DFT results

According to PET-OMat-S (machine-learned potential), Ba3Sn2O7 (I4/mmm) has a C44 of 51.49 GPa.
At the MACE-MPA-0+D3(BJ) (machine-learned potential) level, Li2TaAsO6 (R-3) shows a C44 of 134.2 GPa.
According to PET-OMat-S (machine-learned potential), the scandium indium carbide ScIn3C3 (P63/mmc) has a C44 of 56.36 GPa.
At the PET-OMat-S+D3(BJ) (machine-learned potential) level, dibismuth tritelluride (R-3m) shows a C44 of 26.57 GPa and a Poisson's ratio from the Hill-averaged bulk and shear moduli of 0.312. Measurements on it find a C44 of 27.4 GPa (at room temperature, on a single crystal).
According to DFT (PBEsol), VZn3 intermetallic (Pm-3m) has a C44 of 98.82 GPa, a Poisson's ratio from the Hill-averaged bulk and shear moduli of 0.265, an isotropic aggregate VP of 5.527 km/s, a transverse acoustic velocity vT in polycrystalline form of 3.125 km/s and a θD^el of 436.2 K.
According to PET-MAD-S 1.6 (machine-learned potential), Sc2CS (R3m) has a C44 of 9.86 GPa.
At the DFT (PBE) level, GaAlNP (P3m1) shows a C44 of 53.31 GPa.
According to SevenNet-0 (machine-learned potential), the iron zinc telluride FeZnTe2 (R3m) (remark: not the ground state) has a C44 of 11.52 GPa, a Poisson's ratio from the Hill-averaged bulk and shear moduli of 0.368, an isotropic aggregate VP of 3.391 km/s, a transverse acoustic velocity vT in polycrystalline form of 1.549 km/s and a θD^el of 169.5 K.
According to DFT (PBEsol), palladium has a C44 of 76.34 GPa, a Poisson's ratio from the Hill-averaged bulk and shear moduli of 0.380, an isotropic aggregate VP of 4.755 km/s, a transverse acoustic velocity vT in polycrystalline form of 2.094 km/s and a θD^el of 288.3 K. As measured, it has a C44 of 71.7 GPa (at room temperature, on a single crystal), a Poisson's ratio of 0.39 (fcc), a longitudinal speed of sound of 4540 m/s (fcc, 293 K), a transverse speed of sound of 1900 m/s (fcc) and a Debye temperature of 275 K (fcc, 298 K, calorimetric).
According to MACE-MPA-0 (machine-learned potential), CoNi6Cu intermetallic (P4/mmm) has a C44 of 129.8 GPa, a Poisson's ratio from the Hill-averaged bulk and shear moduli of 0.294, an isotropic aggregate VP of 6.022 km/s, a transverse acoustic velocity vT in polycrystalline form of 3.252 km/s and a θD^el of 485.0 K.
According to MACE-MPA-0 (machine-learned potential), ordered Si0.5Ge0.5 (R-3m) (with the lattice vectors of SiSn) has a C44 of 20.59 GPa, a Poisson's ratio from the Hill-averaged bulk and shear moduli of 0.087, an isotropic aggregate VP of 4.359 km/s, a transverse acoustic velocity vT in polycrystalline form of 2.931 km/s and a θD^el of 317.4 K.
According to PET-MAD-S 1.6 (machine-learned potential), C40 niobium disilicide has a C44 of 146.0 GPa, a Poisson's ratio from the Hill-averaged bulk and shear moduli of 0.153, an isotropic aggregate VP of 7.920 km/s, a transverse acoustic velocity vT in polycrystalline form of 5.069 km/s and a θD^el of 680.3 K. Measurements on it find a C44 of 145.3 GPa (single crystal, resonant ultrasound spectroscopy), a Poisson's ratio of 0.18 (295 K, resonant ultrasound) and a Debye temperature of 579 K (calorimetric, low-temperature specific heat).
At the MACE-MPA-0 (machine-learned potential) level, the beryllium tantalum vanadium carbide Be2TaVC2 (P-6m2) shows a C44 of 234.7 GPa, a Poisson's ratio from the Hill-averaged bulk and shear moduli of 0.211, an isotropic aggregate VP of 8.110 km/s, a transverse acoustic velocity vT in polycrystalline form of 4.910 km/s and a θD^el of 792.2 K.
According to PET-OMAD-S (machine-learned potential), Ti2Pt2SiGe (P-4m2) has a C44 of 81.89 GPa, a Poisson's ratio from the Hill-averaged bulk and shear moduli of 0.327, an isotropic aggregate VP of 5.099 km/s, a transverse acoustic velocity vT in polycrystalline form of 2.584 km/s and a θD^el of 335.9 K.
At the SevenNet-0 (machine-learned potential) level, RuCoNi2Al4 (R-3m) shows a C44 of 37.89 GPa, a Poisson's ratio from the Hill-averaged bulk and shear moduli of 0.378, an isotropic aggregate VP of 6.034 km/s, a transverse acoustic velocity vT in polycrystalline form of 2.669 km/s and a θD^el of 387.4 K.
At the PET-OMAD-S (machine-learned potential) level, SrGa2P2 (P63/mmc) shows a C44 of 44.78 GPa, a Poisson's ratio from the Hill-averaged bulk and shear moduli of 0.197, an isotropic aggregate VP of 5.215 km/s, a transverse acoustic velocity vT in polycrystalline form of 3.204 km/s and a θD^el of 376.6 K.